Simulation summary

Nb2MoVO8 (Pm), +2% uniaxial strain along [100] by BLYP -> magnetization M 0.15 μ_B/atom
Fe2AsBr (P-6m2) by rev-vdW-DF2 -> magnetization M 0.91 μ_B/atom
FeNbS4 (P-6m2) by GGA-PBE -> magnetization M 0.28 μ_B/atom
Bi2RuFeO6 (R3), -0.8% biaxial strain in the (0001) plane by GGA-PBE -> magnetization M 0.39 μ_B/atom
KMnSnF7 (Cmcm) by r²SCAN -> magnetization M 0.00 μ_B/atom
Mn2FeCo (P4/mmm) by TPSS -> magnetization M 1.76 μ_B/atom
LiCoPO4 (R-3) by rev-vdW-DF2 -> magnetization M 0.43 μ_B/atom; vs observed: LiCoPO4 (olivine, orthorhombic, Pnma): saturation moment per atom = 0.5143 μB (along b, pulsed-field magnetization)
NaSr3VO6 (R-3c) by PBE+U -> magnetization M 0.00 μ_B/atom
Pb2RuNbO6 (P4/mmm), -2% biaxial strain in the (001) plane by GGA-PBE -> magnetization M 0.11 μ_B/atom
CoNi2Cu (P2/m), -2.4% uniaxial strain along [010], other dimensions held by GGA-PBE -> magnetization M 0.67 μ_B/atom
FeIn2 (Fmmm) by GGA-PBE -> magnetization M 0.00 μ_B/atom
Co6TaGeSi (P-6), spins alternating (0001) planes by LDA -> magnetization M 0.00 μ_B/atom
Ca3Ni7B2 (R-3m) by GGA-PBE -> magnetization M 0.00 μ_B/atom
LaBiRu2O6 (R32), at 7.5 GPa by GGA-PBE -> magnetization M 0.21 μ_B/atom
calcite-type nickel carbonate, spins alternating (10-10) planes by GGA-PBE -> magnetization M 0.00 μ_B/atom
Hf3VCN3 (Amm2), spins alternating (001) planes by optB88-vdW -> magnetization M 0.00 μ_B/atom
Sc2Fe17C3 (R-3m), -1.2% uniaxial strain along [0001] by GGA-PBEsol -> magnetization M 1.28 μ_B/atom
Ca3Ni4Bi8 (Pbam) by GGA-PBE -> magnetization M 0.00 μ_B/atom
V8TlO13 (P1) by PBE+U -> magnetization M 0.04 μ_B/atom
Mo3Fe3GaGe (Pm), on the lattice of Mo3Fe3SnGe by r²SCAN -> magnetization M 0.91 μ_B/atom
Na5CoSO2 (P4/mmm), -0.5% biaxial strain in the (001) plane by PBE+U -> magnetization M 0.22 μ_B/atom
MoVTi2Se8 (P2/m) by rev-vdW-DF2 -> magnetization M 0.05 μ_B/atom
Ca2Mn7F18 (P-1) by PBE+U -> magnetization M 0.18 μ_B/atom
NaFeBO3 (C2/c) by r²SCAN -> magnetization M 0.00 μ_B/atom
Gd3InC (Pm-3m) by GGA-PBE -> magnetization M 4.24 μ_B/atom
Fe3Ag (Pm-3m) by WC -> magnetization M 1.87 μ_B/atom
BaSrCr2O6 (Fm-3m), +3% biaxial strain in the (001) plane, other dimensions held by GGA-PBE -> magnetization M 0.00 μ_B/atom
WVSSe3 (P3m1), on the lattice of WMoSSe3 by r²SCAN -> magnetization M 0.16 μ_B/atom
CoNiBr4, ultrathin sheet by HSE -> magnetization M 0.83 μ_B/atom
RuNiCo (P3m1) by GGA-PBE -> magnetization M 0.00 μ_B/atom
Sc2Ni2N3I3 (P-6m2) by GGA-PBE -> magnetization M 0.13 μ_B/atom
FeOF (Pmn21), -1.2% biaxial strain in the (001) plane by GGA-PBEsol -> magnetization M 0.00 μ_B/atom